Computed values

Compound  Symmetry  Case  Functional  Remark  Result  observed
YGa3Al2  P-3m1  (10-10) surface, 3.9 Å film  r²SCAN  doubtful  density of electronic states g(E) within roughly 0.2 eV on either side of the Fermi level 0.348 states/eV per atom  -
Pt5Ni4  C2/m  (100) surface, 8.0 Å film  mBEEF  doubtful: it includes the strain energy of another functional's geometry  surface energy σ 1.69 J/m²  -
intermetallic MgInSnBi  P4mm, no. 99  -  PBEsol  -  volume 26.1 Å³/atom  -
CdS (cadmium sulfide)  P4_2/mnm, no. 136  -  TM  -  volume 26.4 Å³/atom  CdS (F-43m): volume = 24.81 Å³/atom (diffraction)
V3W3Ge2 (vanadium tungsten germanide)  R32, no. 155  -  r²SCAN  -  lattice parameter a 6.856 Å; length of lattice vector c 8.369 Å; density ρ 12.42 g/cc; mean distance to the closest neighbouring atom 2.481 Å; shortest interatomic contact 2.421 Å  -
NiIn2Te4 (nickel indium telluride)  I-4, no. 82  I_Te, sublattice concentration 1/20  r²SCAN  -  density of electronic states g(E) within roughly 0.4 eV on either side of the Fermi level 0.301 states/eV per atom; spin polarization around the Fermi energy -81.93 %; total spin moment per cell 9 μ_B; maximum atom-resolved spin moment 1.218 μ_B  -
Sr4IrO6 (strontium iridium oxide)  R-3c, no. 167  -  N12  -  maximum atom-resolved spin moment 0.569 μ_B  -
Li2TeI6  R-3, no. 148  2D slab, 2L  r2SCAN+D3(BJ)  -  ionization potential (IP) 6.63 eV  -
Ca2TeCl2  P-3m1  Sb substituting for Te, 1 in 6  PBEsol+SOC  doubtful: the moment doesn't fit the electron count, so bands are partly filled on this k-mesh  total spin moment per cell 0.666 μ_B; maximum atom-resolved spin moment 0.169 μ_B; maximum on-site orbital magnetic moment (absolute value) 0.037 μ_B  -
Hf6PtTe2 (hafnium platinum telluride)  P-62m, no. 189  (10-10) face, slab thickness = 13.2 Å  r²SCAN  -  workfunction 3.89 eV  -
InAl2B2As5  R3m, no. 160  Ge_As (site 3 of 5), sublattice concentration 1/15  HSE06  -  calculated largest energy gap near the Fermi level 0.259 eV; calculated highest occupied to lowest unoccupied eigenvalue gap 0.000 eV  -
Hf5ZrAl2C2 (hafnium zirconium aluminum carbide)  Amm2, no. 38  -  r²SCAN  -  density ρ 10.11 g/cc; mean distance to the closest neighbouring atom 2.401 Å; lattice parameter a 9.053 Å; unit-cell edge length b 3.355 Å; length of lattice vector c 11.48 Å; mean nearest-neighbour (NN) distance of zirconium for a coordination number of 2 2.334 Å  -
(101)-oriented intermetallic MoAl4 surface  I4/m, no. 87  slab thickness = 12.4 Å  HSE06  doubtful: it includes the strain energy of another functional's geometry  surface energy σ 1.71 J/m²  -
(100)-oriented intermetallic Sc2Pd2Sn surface  P4/mbm, no. 127  slab thickness = 7.5 Å  PBEsol  -  surface energy σ 1.53 J/m²  -
CuAlSTe  I2_12_12_1, no. 24  Co_Al, sublattice concentration 1/8  LDA  doubtful: it includes the strain energy of another functional's geometry  energy of substitution 2.57 eV  -
beta-HgB4O7  -  Al_Hg, sublattice concentration 1/4  TM  doubtful: it includes the strain energy of another functional's geometry  energy of substitution -2.76 eV  -
Pb2Sn4SSe5  P1  -  TASK  -  calculated largest energy gap near the Fermi level 0.276 eV; calculated highest occupied to lowest unoccupied eigenvalue gap 0.276 eV  -
MgScNi4  F-43m  Mn substituting for Ni, 1 in 16  r²SCAN  -  density of electronic states g(E) within roughly 0.4 eV on either side of the Fermi level 0.719 states/eV per atom; spin polarization around the Fermi energy -10.79 %; total spin moment per cell 5.016 μ_B; maximum atom-resolved spin moment 3.410 μ_B  -
Sn2Ge3S2Se3  Cm, no. 8  neutral V_S (5-fold site), relative to the pure elements, supercell of 50 atoms  SevenNet-l3i5 (machine-learned potential)  doubtful: it relaxed to a cell whose proportions differ from the given one's by over 8%  energy of formation 1.59 eV  -
intermetallic RuFeAl2  Fm-3m, no. 225  -  MS-B86bl  -  density of electronic states g(E) within roughly 0.4 eV on either side of the Fermi level 0.947 states/eV per atom; spin polarization around the Fermi energy -69.33 %; maximum atom-resolved spin moment 1.183 μ_B  -
intermetallic Zr4NbNi5Sn5  R3m, no. 160  Cd_Sn (site 5 of 5), sublattice concentration 1/15  HSE06  -  density of electronic states g(E) within roughly 0.4 eV on either side of the Fermi level 0.162 states/eV per atom  -
IrPdGe2 (iridium palladium germanide)  Pmn2_1, no. 31  (100) face, slab thickness = 3.6 Å  r2SCAN+SOC  -  surface energy σ 1.13 J/m²  -
Zn3Mo2O9 (zinc molybdenum oxide)  P2_1/m, no. 11  Pb_Mo (site 2 of 2), sublattice concentration 1/4  HSE06  -  calculated highest occupied to lowest unoccupied eigenvalue gap 0.738 eV; total spin moment per cell 2 μ_B; maximum atom-resolved spin moment 0.864 μ_B  -
Li2CN2  I4/mmm, no. 139  -  PBEsol  -  volume 11.6 Å³/atom  volume = 11.78 Å³/atom (diffraction)